Computed values

With vdW-DF3-opt2, we obtain for bismuth oxyfluoride (BiOF) [P3m1, trigonal] a cell volume per atom of 16.9 Å³/atom. Experimentally, BiOF (P4/nmm) has a volume of 14.66 Å³/atom (diffraction).